Calculated properties

Compound	Space group	Case	Functional	Remark	Result	expt.
KF	-	(001) film, about 14 Å thick, with Ag for the outermost K	DFT (r2SCAN)	-	ionization energy 6.35 eV	-
L10 PtPd	-	-	r²SCAN+D3(BJ)-ATM	doubtful	density of states within about 0.4 eV of the Fermi level 1.461 states/eV per atom	-
Ta2AsP(010) surface	Imm2, orthorhombic	5.0 Å film	DFT (LDA)	-	density of states within about 0.2 eV of the Fermi level 0.902 states/eV per atom	-
TaAlO4(010) surface	C2/c, monoclinic	15.0 Å film	HSE06@PBE	-	ionization energy 8.22 eV	-
LiSi2N3	Cmc21, orthorhombic	-	r²SCAN+D3(BJ)	-	calculated band gap 5.75 eV	band gap = 6.4 eV (powder)
Mo2WTa(010) surface	Cmm2, orthorhombic	9.1 Å film	DFT-PBEsol	doubtful: it includes the strain energy of another functional's geometry	surface energy 3.17 J/m²	-
SnTiCaSrO6	Pmmm, orthorhombic	-	DFT (r2SCAN)	doubtful	hole mass (harmonic mean over directions) 1.143 m_e	-
InCu3O2	R-3m	(0001) surface, 13.0 Å film	DFT-PBEsol	-	electron affinity 4.06 eV	-
W3Nb2	Fmmm, orthorhombic	neutral point defect V_{W} (14-fold site), 35-atom cell	DFT (r2SCAN)	-	mean outward shift of the defect site's first shell of neighbours -0.028 Å; largest shift of a host atom 0.073 Å	-
Al2InLuO6	R3, rhombohedral	-	DFT (r2SCAN)	-	electron effective mass 0.40 electron masses	-
VScB2(010) surface	P21/m, monoclinic	7.6 Å film	r²SCAN+rVV10	doubtful: it includes the strain energy of another functional's geometry	surface energy 2.89 J/m²	-
WTa	Cmmm, orthorhombic	-	EAM (force field)	-	volume 16.8 Å³ per atom	-